Computed values

At the LDA level, Pb2SSe (R-3m) shows a calculated smallest direct gap of 0.333 eV. In the lab, PbS0.5Se0.5 (alloy, Fm-3m) shows a band gap of 0.33 eV (300 K). At the HSE06@PBE level, Cd5HgS3Se3 (Cm) shows a calculated smallest direct gap of 1.370 eV. At the PBE level, tetragonal HfO2 (-2% biaxial strain in the (110) plane) shows a calculated smallest direct gap of 4.603 eV. In the lab, unstrained HfO2 (monoclinic, P21/c) shows a smallest direct gap of 5.61 eV (powder, 300 K, diffuse reflectance). At the vdW-DF-cx level, WMo3Se3S3Te2 (Pm) shows a calculated smallest direct gap of 0.791 eV. At the HSE06@PBE level, HfZrGe2O8 (P2) (+1% biaxial strain in the (100) plane, other dimensions held) shows a calculated smallest direct gap of 5.320 eV. At the PBEsol level, AgAsO2 (C2) (+1% uniaxial strain along [001]) shows a calculated smallest direct gap of 2.474 eV. According to PBE0@PBE, Sn3SiO8 (P2/m) (at 10 GPa) has a calculated smallest direct gap of 4.541 eV. According to PBEsol, Hf2Zr3O10 (R-3m) (+3% biaxial strain in the (0001) plane) has a calculated smallest direct gap of 3.620 eV.